Simulation summary

## Ba3WN3 (P6_3/m, hexagonal)
r2SCAN+rVV10 results
remark: metallic, and in good metals electrons carry most of the heat
Pugh's ratio B/G: 1.92
longitudinal elastic wave velocity (v_l): 3.63 km/s
transverse elastic wave velocity v_t: 2.01 km/s
average sound speed v_avg: 2.24 km/s
T_D: 231 K
κ_ph,min: 0.51 W/m-K

## Ba2IrPtIn4 (Amm2, orthorhombic)
r2SCAN meta-GGA results
remark: metallic, and in good metals electrons carry most of the heat
Pugh's ratio B/G: 1.92
longitudinal elastic wave velocity (v_l): 3.15 km/s
transverse elastic wave velocity v_t: 1.75 km/s
average sound speed v_avg: 1.95 km/s
T_D: 194 K
κ_ph,min: 0.41 W/m-K

## Ti5Zn2In (I4/mmm)
r2SCAN meta-GGA results
remark: metallic, and in good metals electrons carry most of the heat
Pugh's ratio B/G: 1.88
longitudinal elastic wave velocity (v_l): 5.62 km/s
transverse elastic wave velocity v_t: 3.13 km/s
average sound speed v_avg: 3.49 km/s
T_D: 405 K
κ_ph,min: 1.0 W/m-K

## BiInO2 (R-3m, rhombohedral)
r2SCAN meta-GGA results
remark: metallic, and in good metals electrons carry most of the heat
Pugh's ratio B/G: 2.96
longitudinal elastic wave velocity (v_l): 4.53 km/s
transverse elastic wave velocity v_t: 2.19 km/s
average sound speed v_avg: 2.46 km/s
T_D: 286 K
κ_ph,min: 0.76 W/m-K

## MgSnF4 (C2/c, monoclinic)
r2SCAN meta-GGA results
Pugh's ratio B/G: 2.46
longitudinal elastic wave velocity (v_l): 5.08 km/s
transverse elastic wave velocity v_t: 2.61 km/s
average sound speed v_avg: 2.92 km/s
T_D: 362 K
κ_ph,min: 0.99 W/m-K

## Ba2PdAu3 (Pmm2, orthorhombic)
r2SCAN meta-GGA results
remark: metallic, and in good metals electrons carry most of the heat
Pugh's ratio B/G: 2.99
longitudinal elastic wave velocity (v_l): 2.82 km/s
transverse elastic wave velocity v_t: 1.36 km/s
average sound speed v_avg: 1.52 km/s
T_D: 150 K
κ_ph,min: 0.33 W/m-K

## ZrNiSb (Pnma, orthorhombic)
r2SCAN meta-GGA results
remark: metallic, and in good metals electrons carry most of the heat
Pugh's ratio B/G: 2.46
longitudinal elastic wave velocity (v_l): 5.15 km/s
transverse elastic wave velocity v_t: 2.64 km/s
average sound speed v_avg: 2.96 km/s
T_D: 338 K
κ_ph,min: 0.85 W/m-K

## Co2Mn3Ti(PO4)6 (P1, triclinic)
r2SCAN+U results
Pugh's ratio B/G: 2.73
longitudinal elastic wave velocity (v_l): 7.70 km/s
transverse elastic wave velocity v_t: 3.82 km/s
average sound speed v_avg: 4.29 km/s
T_D: 559 K
κ_ph,min: 1.6 W/m-K

## elemental bismuth (C2/m, monoclinic)
r2SCAN+rVV10 results
remark: metallic, and in good metals electrons carry most of the heat
Pugh's ratio B/G: 3.59
longitudinal elastic wave velocity (v_l): 2.28 km/s
transverse elastic wave velocity v_t: 1.03 km/s
average sound speed v_avg: 1.16 km/s
T_D: 108 K
κ_ph,min: 0.23 W/m-K
expt.: Bi (R-3m): longitudinal speed of sound = 2200 m/s (polycrystal), transverse speed of sound = 1.1 km/s (293 K, isotropic solid); Bi (rhombohedral, R-3m): Debye temperature = 120 K (calorimetric)

## SrCoOSe (P6_3mc, hexagonal)
r2SCAN meta-GGA results
Pugh's ratio B/G: 2.04
longitudinal elastic wave velocity (v_l): 4.59 km/s
transverse elastic wave velocity v_t: 2.50 km/s
average sound speed v_avg: 2.79 km/s
T_D: 306 K
κ_ph,min: 0.72 W/m-K

## SrMnPtO6 (P312, trigonal)
r2SCAN meta-GGA results
Pugh's ratio B/G: 2.41
longitudinal elastic wave velocity (v_l): 5.24 km/s
transverse elastic wave velocity v_t: 2.71 km/s
average sound speed v_avg: 3.03 km/s
T_D: 381 K
κ_ph,min: 1.1 W/m-K

## AgBiS2 (R-3m)
r2SCAN meta-GGA results
Pugh's ratio B/G: 3.71
longitudinal elastic wave velocity (v_l): 3.60 km/s
transverse elastic wave velocity v_t: 1.60 km/s
average sound speed v_avg: 1.81 km/s
T_D: 192 K
κ_ph,min: 0.48 W/m-K
expt.: AgBiS2 (cation-disordered rock salt cubic, Fm-3m): longitudinal speed of sound = 3047 m/s, transverse speed of sound = 1476 m/s

## Sc3Ir2Pd (P4/mmm, tetragonal)
r2SCAN meta-GGA results
remark: metallic, and in good metals electrons carry most of the heat
Pugh's ratio B/G: 2.40
longitudinal elastic wave velocity (v_l): 4.86 km/s
transverse elastic wave velocity v_t: 2.52 km/s
average sound speed v_avg: 2.82 km/s
T_D: 326 K
κ_ph,min: 0.83 W/m-K

## manganese metatitanate (R3c, rhombohedral)
r2SCAN+U results
Pugh's ratio B/G: 2.28
longitudinal elastic wave velocity (v_l): 7.66 km/s
transverse elastic wave velocity v_t: 4.03 km/s
average sound speed v_avg: 4.51 km/s
T_D: 608 K
κ_ph,min: 1.8 W/m-K

## Y4C2TeSe (P-6m2, hexagonal)
r2SCAN meta-GGA results
remark: metallic, and in good metals electrons carry most of the heat
Pugh's ratio B/G: 1.49
longitudinal elastic wave velocity (v_l): 5.68 km/s
transverse elastic wave velocity v_t: 3.38 km/s
average sound speed v_avg: 3.74 km/s
T_D: 401 K
κ_ph,min: 0.90 W/m-K

## As2Se3 (P21/m)
r2SCAN+rVV10 results
Pugh's ratio B/G: 1.49
longitudinal elastic wave velocity (v_l): 3.21 km/s
transverse elastic wave velocity v_t: 1.91 km/s
average sound speed v_avg: 2.11 km/s
T_D: 219 K
κ_ph,min: 0.47 W/m-K
expt.: As2Se3 (amorphous): longitudinal speed of sound = 2.23 km/s (290 K), transverse speed of sound = 1.29 km/s (290 K), Debye temperature = 350 K (calorimetric, glass, from Cp-T curves up to Tg, ±50 K, heat capacity curves)

## Ho5Ir2 (C2/c, monoclinic)
r2SCAN meta-GGA results
remark: metallic, and in good metals electrons carry most of the heat
Pugh's ratio B/G: 2.98
longitudinal elastic wave velocity (v_l): 3.11 km/s
transverse elastic wave velocity v_t: 1.50 km/s
average sound speed v_avg: 1.69 km/s
T_D: 171 K
κ_ph,min: 0.39 W/m-K

## Ca2MgIn5 (I4/mmm, tetragonal)
r2SCAN meta-GGA results
remark: metallic, and in good metals electrons carry most of the heat
Pugh's ratio B/G: 1.40
longitudinal elastic wave velocity (v_l): 3.89 km/s
transverse elastic wave velocity v_t: 2.35 km/s
average sound speed v_avg: 2.60 km/s
T_D: 263 K
κ_ph,min: 0.55 W/m-K

## C14H10N6 (P-1, triclinic)
r2SCAN+rVV10 results
Pugh's ratio B/G: 2.64
longitudinal elastic wave velocity (v_l): 3.75 km/s
transverse elastic wave velocity v_t: 1.88 km/s
average sound speed v_avg: 2.11 km/s
T_D: 294 K
κ_ph,min: 0.92 W/m-K

## Hf2VCo3 (R-3m, rhombohedral)
r2SCAN meta-GGA results
remark: metallic, and in good metals electrons carry most of the heat
Pugh's ratio B/G: 2.22
longitudinal elastic wave velocity (v_l): 5.23 km/s
transverse elastic wave velocity v_t: 2.78 km/s
average sound speed v_avg: 3.10 km/s
T_D: 385 K
κ_ph,min: 1.0 W/m-K

## Nb2RhZn (Pmmm, orthorhombic)
r2SCAN meta-GGA results
remark: metallic, and in good metals electrons carry most of the heat
Pugh's ratio B/G: 2.72
longitudinal elastic wave velocity (v_l): 5.52 km/s
transverse elastic wave velocity v_t: 2.74 km/s
average sound speed v_avg: 3.08 km/s
T_D: 366 K
κ_ph,min: 0.98 W/m-K

## BaMnO3 (P63cm)
r2SCAN+U results
Pugh's ratio B/G: 2.21
longitudinal elastic wave velocity (v_l): 4.56 km/s
transverse elastic wave velocity v_t: 2.42 km/s
average sound speed v_avg: 2.71 km/s
T_D: 336 K
κ_ph,min: 0.91 W/m-K
expt.: BaMnO3 (15R hexagonal perovskite, R-3m): Debye temperature = 358 K (ceramic, calorimetric, relaxation calorimetry)

## YNi2Zn (Pmma)
r2SCAN meta-GGA results
remark: metallic, and in good metals electrons carry most of the heat
Pugh's ratio B/G: 2.03
longitudinal elastic wave velocity (v_l): 4.83 km/s
transverse elastic wave velocity v_t: 2.64 km/s
average sound speed v_avg: 2.94 km/s
T_D: 348 K
κ_ph,min: 0.89 W/m-K

## RbErP2O7 (P2_1/c, monoclinic)
r2SCAN meta-GGA results
Pugh's ratio B/G: 1.41
longitudinal elastic wave velocity (v_l): 4.23 km/s
transverse elastic wave velocity v_t: 2.56 km/s
average sound speed v_avg: 2.83 km/s
T_D: 335 K
κ_ph,min: 0.82 W/m-K